Na6TeSeH2 [Fm-3m, cubic] by r2SCAN -> B_0 28 GPa
ZnCu5Au4 [C2/m, monoclinic] by PBEsol -> density of states within about 0.2 eV of the Fermi energy 0.287 states/eV per atom, VRH shear modulus G 40.04 GPa, Young's modulus (Voigt–Reuss–Hill average) 111.1 GPa, ν_H 0.388, longitudinal sound velocity v_l (polycrystalline) 3.949 km s⁻¹, v_t (polycrystal) 1.692 km s⁻¹
SnHf2SSe5 [P3m1, trigonal] by HSE06+D3(BJ) -> theoretical maximum gap around the Fermi energy 1.132 eV, theoretical E_gap (HOMO-LUMO) 1.132 eV
AlGa2N3 [P-4m2, tetragonal], neutral N monovacancy (site 2 of 3), 48-atom cell, from the pure elements by r2SCAN -> energy of formation 5.1 eV
A15 PdV3, Sn substitutional on vanadium, 1 in 24 by r2SCAN+SOC -> density of states within about 0.4 eV of the Fermi energy 1.160 states/eV per atom
KClF2 [R-3m], (11-20) surface, 10.8 Å film by HSEsol -> theoretical bandgap 5.1 eV
Ga6InP5As2 [R3m, rhombohedral], neutral P monovacancy (site 1 of 5), 42-atom cell by BEEF-vdW (remark: doubtful) -> cell spin magnetic moment 0.375 μB, maximum atom-resolved spin moment 0.042 μB
Ruddlesden-Popper Sr2TiO4 [I4/mmm], Te substituting for Ti, 1 in 5 by r2SCAN+rVV10 -> theoretical maximum gap around the Fermi energy 1.895 eV, theoretical E_gap (HOMO-LUMO) 0.874 eV [experimental value: undoped Sr2TiO4 (I4/mmm): band gap 3.52 eV (powder, 295 K, diffuse reflectance)]
Cu4La2GeSbP2 [I2_12_12_1, orthorhombic] by rev-vdW-DF2 -> theoretical bandgap 0.0 eV
KNaNbOF5 [P4/nmm] by HSE06 -> theoretical smallest valence-to-conduction band gap at the same k-point 6.467 eV
ordered Ge0.0625Si0.9375 [Pmm2, orthorhombic], neutral Si monovacancy (site 4 of 11), 32-atom cell, Si-rich by PET-OMat-S (machine-learned potential) -> energy of formation 3.3 eV
SnCu2Cl6 [R3, rhombohedral], O substitutional on Cl (site 2 of 2), 1 in 24 by DD-r2SCANH (remark: doubtful) -> theoretical maximum gap around the Fermi energy 2.300 eV, theoretical E_gap (HOMO-LUMO) 2.300 eV
SnGa2Te(1 1 0) surface [I-42d, tetragonal], 10.9 Å film by r2SCAN -> E_surf 0.5 J/m2
Y5ZrSb6 [C2/m], neutral Y interstitial, 36-atom cell by MGGAC -> density of states within about 0.4 eV of the Fermi energy 0.403 states/eV per atom
Ni5Cr(10-10) surface [P-62m, hexagonal], 3.7 Å film by MEAM (force field) -> E_surf 2.0 J/m2
SrSeO4(0 0 1) surface [I4_1/a, tetragonal], 12.1 Å film by rSCAN -> theoretical smallest valence-to-conduction band gap at the same k-point 4.483 eV
In3GaSb2As2 [Amm2] by HSE06 -> theoretical bandgap 0.4 eV
SnAlTi2 [P4/mmm, tetragonal], neutral C in an interstitial position, 32-atom cell, from the pure elements by r2SCAN+rVV10 -> energy of formation -0.6 eV
MoW2NbS8 [Imm2, orthorhombic], Sb substitutional on W, 1 in 4 by PET-OMat-S (machine-learned potential) (remark: doubtful: it includes the strain energy of another functional's geometry) -> energy of substitution 5.0 eV
TaCo4Al3 [I4/mmm], (100) surface, 8.2 Å film by r2SCAN -> workfunction 4.7 eV
PtRhYSi2 [Cmme, orthorhombic], Ca substitutional on Y, 1 in 6 by HSE06 (remark: doubtful: it includes the strain energy of another functional's geometry) -> energy of substitution 1.1 eV
Hf6FeGe2 [P31m] by HSE06 -> density of states within about 0.4 eV of the Fermi energy 0.752 states/eV per atom
SnCs2Cl6(10-10) surface [P-3m1, trigonal], 6.2 Å film by HISS -> ionisation energy 7.7 eV
Mo2VCsO8, (10-10) film, about 15 Å thick by HISS -> magnetization M 0.2 Bohr magnetons per atom
Pd2TiSc(1 1 0) surface [P4/mmm, tetragonal], 8.9 Å film by HSE06 -> density of states within about 0.2 eV of the Fermi energy 0.504 states/eV per atom
AgNi7B4 [Amm2, orthorhombic], far pair by SCAN+rVV10 (remark: doubtful: it includes the strain energy of another functional's geometry) -> binding energy E_b of the defect pair (negative for attraction) -0.263 eV
Cu3Au-type Cu3Pt, As substitutional on Pt, 1 in 8 by r2SCAN+SOC (remark: doubtful: it includes the strain energy of another functional's geometry) -> energy of substitution 0.6 eV
Ru4YP12 [Im-3, cubic] by PBEsol -> E_form -0.7 eV per atom
L12 TiAl3 [Pm-3m] by HSE06 (remark: doubtful: it includes the strain energy of another functional's geometry) -> E_form -0.4 eV per atom [experimental value: TiAl3 (DO22, I4/mmm): formation enthalpy -0.3793 eV/atom (298 K)]
ZnCoSrP(1 0 1) surface [P4/nmm, tetragonal], 3.5 Å film by HSEsol -> magnetization M 0.3 Bohr magnetons per atom
FeNaK2O3 [Cmme, orthorhombic], Br substitutional on O (next to 1 Fe), 1 in 12 by HSE06 -> theoretical maximum gap around the Fermi energy 2.533 eV, theoretical E_gap (HOMO-LUMO) 2.533 eV, cell spin magnetic moment 1 μB, maximum atom-resolved spin moment 3.882 μB
GaAuBa(0 0 1) surface [P2_13, cubic], 13.8 Å film by r2SCAN -> mean nearest-neighbor separation 2.765 Å, z_max − z_min of the slab's atomic positions 12.17 Å, shortest interatomic distance 2.493 Å